## perovskite NiNdO3 (Pnma)
r²SCAN+U results
mean atomic volume: 11.2 A^3/atom
observed: volume = 11.03 Å³/atom (diffraction)

## tetragonal In2CuRh4Fe (P4/mmm)
DFT-r2SCAN results
Fe 3d PDOS at E_F (states/eV/Fe atom): 0.27
Rh 4d PDOS at E_F (states/eV/Rh atom): 0.37
Cu 3d PDOS at E_F (states/eV/Cu atom): 0.27
In 5s PDOS at E_F (states/eV/In atom): 0.024
In 5p PDOS at E_F (states/eV/In atom): 0.12